Calculated properties

Within MACE-MPA-0 (machine-learned potential), LuNbO8Si2 [No. 119] (+1.2% biaxial strain in the (100) plane) is found to have an average volume per atom of 11.4 Å³ per atom.
Within MACE-MPA-0 (machine-learned potential), cubic Ge2In2O7 (-1% biaxial strain in the (110) plane) is found to have an average volume per atom of 10.8 Å³ per atom. Experiment gives unstrained Ge2In2O7 (C2/m) a volume of 12.73 Å³/atom (300 K, diffraction).
In2GaAlO6 [Cm] was studied in MACE-MPA-0+D3(BJ) (machine-learned potential), where its average volume per atom equals 11.8 Å³ per atom.
Within PBEsol, O7Pb3Zr2 [No. 139] is found to have an average volume per atom of 15.1 Å³ per atom.